Sr2HfMnO6 (P4/mmm) by GGA-PBEsol (remark: not the ground state) -> calculated band gap 0.0 eV
VSrSb2 (I4/mmm), -0.5% biaxial strain in the (110) plane by GGA-PBEsol -> calculated band gap 0.0 eV
Zn7HgSe4S4 (Pm), +1% biaxial strain in the (001) plane by GGA-PBE -> calculated band gap 1.0 eV
Sn2S3Se (Cm), +0.75% biaxial strain in the (100) plane by PBE+D3 -> calculated band gap 1.0 eV
Sn2SeTe (R-3m) by PBE0 (remark: doubtful: the step to a band edge, which was taken from another method's bands, may not hold here) -> calculated band gap 0.0 eV
CuAg2Co3 (P3m1), -0.8% biaxial strain in the (0001) plane by GGA-PBE -> calculated band gap 0.0 eV
Zn5CdO6 (P3m1) by HSEsol -> calculated band gap 1.6 eV
Hg6SSe4Te (P3m1), on the lattice of Cd6SSe4Te by HSE03 -> calculated band gap 0.0 eV
wurtzite ZnO (P63mc), +1.5% biaxial strain in the (0001) plane by GW (G₀W₀@PBEsol) -> calculated band gap 2.1 eV; vs lab value: unstrained ZnO (adamantine, P63mc): band gap = 3.3 eV (300 K)
Ga2In2SeTe3 (Fmm2), at 6 GPa by LAK -> calculated band gap 0.0 eV
2H-copper(I) gallium oxide by r2SCANh -> calculated band gap 1.9 eV; vs lab value: CuGaO2 (delafossite): optical gap = 3.6 eV (direct absorption edge)
WZ aluminium arsenide by GGA-PBE -> calculated band gap 1.7 eV; vs lab value: AlAs (phase not stated): band gap = 2.24 eV (4 K)
2H-zinc monosulfide, +2% biaxial strain in the (0001) plane by GGA-PBE -> calculated band gap 2.0 eV; vs lab value: unstrained ZnS (2H, P63mc): band gap = 3.91 eV (2 K, gap at Gamma)
InCr2LiF8 (I422), no spin by PBE0 -> calculated band gap 2.2 eV
NbTaNa2O6 (R3), +1% biaxial strain in the (0001) plane by HSE06@PBE -> calculated band gap 4.6 eV
indium(II) sulfide, 2D sheet by r²SCAN -> calculated band gap 2.4 eV
SiGe7 (P3m1) by GFN1-xTB (tight binding) (remark: doubtful: so small a gap may close between the k-points) -> calculated band gap 0.1 eV
In2AlAs3 (P3m1) by GLLB-SC -> calculated band gap 0.8 eV
HfTi2CN2 (Immm), -2.4% biaxial strain in the (100) plane, other dimensions held by GGA-PBEsol -> calculated band gap 0.0 eV
Mo2W2Se3Te5 (P3m1) by HSE06@PBE -> calculated band gap 1.0 eV
Cd2PbI6 (R3m) by r2SCAN+D3(BJ) -> calculated band gap 2.2 eV
ThBiTe (P4/nmm) by r²SCAN -> calculated band gap 0.0 eV
Ni3Pd3Rb4S8 (C2) by PW91+U -> calculated band gap 1.1 eV
Ni2La2I (P-6m2), -0.75% biaxial strain in the (11-20) plane by SCAN -> calculated band gap 0.0 eV
beta-quartz germanium(IV) oxide (P6_222) by LDA -> calculated band gap 3.1 eV; vs lab value: GeO2 (rutile, P42/mnm): optical gap = 5.35 eV (direct-allowed transition)
Nb2AsP (Cm), -4.5% uniaxial strain along [100], other dimensions held by GGA-PBEsol -> calculated band gap 0.0 eV
α-beryllium monoxide, +1% biaxial strain in the (0001) plane by HSE06@PBE -> calculated band gap 9.3 eV; vs lab value: unstrained BeO (wurtzite, P63mc): band gap = 10.6 eV
Ti3HfC4 (C2/m) by TPSS -> calculated band gap 0.0 eV
ruthenium tetraoxide (C2/c) by r2SCAN+D3(BJ) -> calculated band gap 2.6 eV
LiRbF2 (C2/c), +0.8% uniaxial strain along [100] by HSE06@PBE -> calculated band gap 8.6 eV
HgCd2Br3I3 (I-4m2), at 1 GPa by PBE+D3(BJ) -> calculated band gap 0.0 eV
InSbSeTe2 (R3m), -4.5% biaxial strain in the (0001) plane by PBE+D3(BJ) -> calculated band gap 0.0 eV